Calculated properties

At the PET-OMat-S (machine-learned potential) level, MgSrSe<sub>2</sub> (R-3m) ((0001) in-plane biaxial strain of +0.5%) shows a volume per atom of 26.0 Å^3/atom.
According to LDA, LiBrF4 (I-4) has a calculated VBM–CBM gap of 3.15 eV.
According to TPSSh, BiCa<sub>4</sub>Te<sub>2</sub>I (I4/mmm) has a calculated direct gap E<sub>g</sub>,dir of 1.600 eV.
At the WC level, AuYP<sub>2</sub> (I-4m2) shows a volume per atom of 19.7 Å^3/atom.
At the PBEsol level, AlYN<sub>2</sub> (P3m1) shows an orientationally averaged refractive index in the long-wavelength limit of 2.501 and a n<sub>e</sub> − n<sub>o</sub> of -0.136.
According to HSE06, CdMg<sub>3</sub>O<sub>4</sub> (P4/mmm) has a calculated direct gap E<sub>g</sub>,dir of 4.343 eV.
According to r²SCAN+D3(BJ), GaBiSe<sub>3</sub> (R3m) has a volume per atom of 25.2 Å^3/atom.
At the HSE06 level, ZnCd<sub>2</sub>Ca<sub>2</sub>Te<sub>5</sub> (R3m) shows a ΔH<sub>f</sub> of -0.94 eV atom⁻¹.
Measurements on unstrained BeTe (F-43m) find a refractive index of 2.65 (at 589 nm). According to HSE06+BSE, zinc-blende BeTe ([110]–[001] shear strain: +1.12%) has an index of refraction at 589 nm (excitons included) of 2.999.
According to r2SCAN, Sr2Co2OSe2F2 (I4/mmm) (at 12 GPa) has an a of 3.917 Å, a unit cell dimension c of 16.34 Å, a theoretical density of 6.691 g/cm^3, a mean nearest-neighbour (NN) spacing of 2.264 Å and a mean Co-site bond distance (CN = 2) of 1.958 Å.
At the r²SCAN+SOC level, Zn<sub>3</sub>Pt<sub>3</sub>Mg<sub>2</sub> (Amm2) shows a DOS within ~0.2 eV of E<sub>F</sub> of 0.233 states/eV per atom.
At the r2SCAN level, alpha-GaAgO<sub>2</sub> ([1-100]–[11-20] shear strain: +2.25%) shows a strain energy E<sub>s</sub> of 1.618 meV/atom and a shearing stress (τ) of 1.891 GPa.
According to r2SCAN, AlIn<sub>5</sub>P<sub>2</sub>As<sub>4</sub> (R3) has a m<sub>e</sub>* of 0.06 m_e.
According to HSEsol, PdSrF<sub>6</sub> (Fm-3m) ((001) in-plane biaxial strain of +1%) has a volume per atom of 19.7 Å^3/atom.
Measurements on AlGa2N3 (alloy, P63mc) find a band gap of 4.09 eV (film, photoluminescence peak). At the BLYP level, AlGa<sub>2</sub>N<sub>3</sub> (P3m1) (external pressure of 5 GPa) shows a calculated VBM–CBM gap of 2.75 eV.
At the SCAN level, In<sub>4</sub>N<sub>2</sub>PSb (P3m1) (remark: doubtful: it includes the strain energy of another functional's geometry) shows a ΔH<sub>f</sub> of 0.09 eV atom⁻¹.
According to HSE06+D3(BJ), As<sub>2</sub>S<sub>3</sub> (Pmn2<sub>1</sub>) has a wavenumber of the lowest-lying optical phonon at the Brillouin zone centre (negative if imaginary) of 45.66 cm^-1.
According to r²SCAN+rVV10, SbBiTeSe<sub>2</sub> (Cm) has a hole conductivity effective mass (directional harmonic mean) of 0.185 m_e.
At the PBEsol level, CuNiCa (Imma) shows a v<sub>L</sub> (polycrystal) of 4.981 km/s, a speed of sound (shear waves, polycrystal) of 2.628 km/s and a Debye temperature from elastic wave velocities of 350.9 K.
At the MN12-SX level, Cd<sub>5</sub>STe<sub>4</sub> (R3m) (+1.6% [1-100] uniaxial strain) shows a calculated VBM–CBM gap of 1.01 eV.
At the r²SCAN+D3(BJ) level, YClBr<sub>2</sub> (C2/m) (remark: doubtful) shows a m<sub>e</sub>* of 1.35 m_e.
At the HSE06 level, SnSiS<sub>2</sub>Se<sub>2</sub> (C2) shows a calculated direct gap E<sub>g</sub>,dir of 2.973 eV and a hole conductivity effective mass (directional harmonic mean) of 0.848 m_e.
According to PBEsol, RbSbO<sub>2</sub> (C2/c) has a wavenumber of the lowest-lying optical phonon at the Brillouin zone centre (negative if imaginary) of 54.12 cm^-1, an isotropic average of the lattice thermal conductivity tensor at 300 K of 1.539 W m-1 K-1 and a mean phonon thermal conductivity κ<sub>ph</sub> at 300 K, excluding phonon-isotope scattering of 1.542 W m-1 K-1.
According to PET-OMAD-S (machine-learned potential), WCrN<sub>2</sub> (Pmm2) has a shear modulus (VRH average) of 124.3 GPa, a VRH Young's modulus of 332.4 GPa, a ν<sub>VRH</sub> of 0.338, a v<sub>L</sub> (polycrystal) of 6.469 km/s, a speed of sound (shear waves, polycrystal) of 3.204 km/s and a Debye temperature from elastic wave velocities of 513.8 K.
At the OFR2 level, AlNiCoTi (Pmmm) shows a ΔH<sub>f</sub> of -0.52 eV atom⁻¹.
At the r²SCAN-L level, Zn<sub>3</sub>LaCd<sub>2</sub> (P6/mmm) (at the lattice parameters of Mg<sub>2</sub>LaZn<sub>3</sub>) shows a DOS within ~0.2 eV of E<sub>F</sub> of 0.405 states/eV per atom.
At the HSE06 level, Nb2VMn3 (P4/mmm) shows a stiffness matrix element C33 of 499.8 GPa, a stiffness matrix element C44 of 102.5 GPa, a ν<sub>VRH</sub> of 0.269, a v<sub>L</sub> (polycrystal) of 7.070 km/s, a speed of sound (shear waves, polycrystal) of 3.974 km/s and a Debye temperature from elastic wave velocities of 556.1 K.
According to HSE06, Nb<sub>5</sub>TaS<sub>6</sub> (P-31m) has a volume per atom of 15.2 Å^3/atom.
At the HSE06 level, GaAsS4 (I-4) shows a calculated VBM–CBM gap of 2.89 eV.
In experiments on NiMn (L1_0, P4/mmm), the band gap is 0 eV (a metal, no gap). According to HSE06, B2 NiMn (Pm-3m) has a calculated VBM–CBM gap of 0.00 eV.
At the optB88-vdW level, Mo<sub>2</sub>VS<sub>3</sub>Se<sub>3</sub> (P3m1) (remark: doubtful) shows a net spin moment of 0.07 μB/atom.
According to MACE-MPA-0 (machine-learned potential), Rh<sub>2</sub>BaGeAs (I4mm) ((001) in-plane biaxial strain of +3%) has a strain energy E<sub>s</sub> of 12.69 meV/atom and a mean in-plane stress σ<sub>∥</sub> (positive = tensile) of 2.963 GPa.